Simulation summary

When In2Ga2Te3S3 in Cm is calculated with r²SCAN+D3(BJ), the CBM effective mass is 0.18 m_0.
When Sr3GeN3 in R-3 is calculated with optB88-vdW, the calculated largest eigenvalue gap in the neighborhood of the Fermi level is 0.596 eV and the calculated HOMO-LUMO gap is 0.262 eV.
We ran TPSSh on AgHS in C2/m and found that its calculated largest eigenvalue gap in the neighborhood of the Fermi level is 1.355 eV and its calculated HOMO-LUMO gap is 1.355 eV.
When a (10-10) slab of Ca3STe2 in P63/mmc (7.3 Å film) is calculated with optPBE-vdW (remark: doubtful: it includes the strain energy of another functional's geometry), the surface formation energy is 0.88 J m⁻².
We ran PBEsol on a (10-10) slab of FeNi2 in P-62m (11.7 Å film) and found that its magnetization M is 1.33 Bohr magnetons per atom.
When neutral iron on the platinum site (site 1 of 2) in FePt3 in I4/mmm (32-atom cell) is calculated with r2SCAN, the DOS within ~0.4 eV of EF is 0.774 states/eV per atom, the spin polarization near EF is -19.33 %, the total spin moment ms of the cell is 37.4 μB and the max. atomic spin moment ms is 3.476 μB.
We ran r2SCAN on the neutral helium interstitial in CrMnSb2O8 in Cmmm (24-atom cell) (remark: not the ground state) and found that its calculated largest eigenvalue gap in the neighborhood of the Fermi level is 0.219 eV and its calculated HOMO-LUMO gap is 0.219 eV.
When Au substituting for Co in SrCo2Al9 in P6/mmm (1 in 4) is calculated with optB88-vdW (remark: doubtful: it includes the strain energy of another functional's geometry), the substitution energy is 1.78 eV.
When Hf2Ni4ZnGa in P-3m1 is calculated with PET-OMat-S (machine-learned potential), the formation energy per atom is -0.52 eV atom⁻¹.
When a substitutional manganese impurity at the aluminum site (site 1 of 2) in D022 VAl3 (6.67% Mn) is calculated with PBEsol+SOC, the DOS within ~0.4 eV of EF is 0.495 states/eV per atom, the total spin moment ms of the cell is 4.206 μB, the max. atomic spin moment ms is 3.064 μB and the maximum absolute local orbital moment is 0.021 μB.
We ran BEEF-vdW on a neutral C interstitial in Ru6Pt in C2/m (35-atom cell) and found that its DOS within ~0.4 eV of EF is 0.997 states/eV per atom.
When a substitutional boron impurity at the oxygen site in Sr3MgO in Pm-3m (1 in 8) is calculated with LDA (remark: doubtful: it includes the strain energy of another functional's geometry), the substitution energy is 8.78 eV.
We ran GAM on Y3RhAlIn2Ge2 in Ama2 (remark: doubtful: it includes the strain energy of another functional's geometry) and found that its alloy formation enthalpy from the P-62m parent compounds Y3RhAl3Ge2 and Y3RhIn3Ge2 is 12.68 meV per atom.
We ran HSE06 on a neutral manganese vacancy (next to 6 Co and 2 Ni) in Mn6Co5Ni in Immm (24-atom cell) (remark: doubtful: the cells may be in different spin or electronic states, so their differences needn't come from the stated change) and found that its DOS within ~0.4 eV of EF is 0.370 states/eV per atom, its spin polarization near EF is -47.18 % and its total spin moment ms of the cell is 58.24 μB.
We ran PBEsol on a (110) slab of RuRhAl2 in Fm-3m (4.2 Å film) and found that its WF is 4.84 eV.
When the (010) surface of Ni5Ge in Cmmm (5.2 Å film) is calculated with HISS (remark: doubtful), the WF is 4.60 eV.
When the (100) surface of IrF4 in Fdd2 (7.0 Å film) is calculated with PBEsol (remark: doubtful), the max. atomic spin moment ms is 1.326 μB.
We ran HSE06 on a substitutional aluminum impurity at the zinc site (next to 4 Te) in Cd2Zn2STe3 in Pm (1 in 8) and found that its calculated largest eigenvalue gap in the neighborhood of the Fermi level is 1.636 eV and its calculated HOMO-LUMO gap is 0.000 eV.
We ran r²SCAN+SOC on In substituting for Au in NbAu2 in P6/mmm (1 in 18) (remark: doubtful: it includes the strain energy of another functional's geometry) and found that its substitution energy is 0.68 eV.
When Ti4W in P21/m is calculated with EAM (force field), the lowest zone-center optical phonon frequency (negative if imaginary) is 74.09 cm⁻¹.
We ran r2SCAN on a neutral B vacancy in BN in F-43m (54-atom cell) and found that its calculated largest eigenvalue gap in the neighborhood of the Fermi level is 3.149 eV and its calculated HOMO-LUMO gap is 0.288 eV. Experimentally, undoped BN (zincblende, F-43m) has a band gap of 6.4 eV (300 K, indirect).
We ran PBEsol+DMFT on a neutral cobalt vacancy in Fe5Co in P4/mmm (24-atom cell) and found that its maximum long-time d-shell magnetic moment in the paramagnetic phase is 2.070 μB and its largest instantaneous d-shell magnetic moment is 2.504 μB.
When a (110) slab of Ti3Se4 in C2/m (16.6 Å film) is calculated with r2SCAN, the calculated band-gap energy is 0.00 eV. Experimentally, bulk Ti3Se4 (C2/m) has a band gap of 0 eV (metallic, no gap).
When a (010) slab of MnAlB in C2/m (4.4 Å film) is calculated with r2SCAN, the avg. NN distance rNN is 1.968 Å, the slab thickness between the outermost nuclei is 3.216 Å and the smallest interatomic separation is 1.607 Å.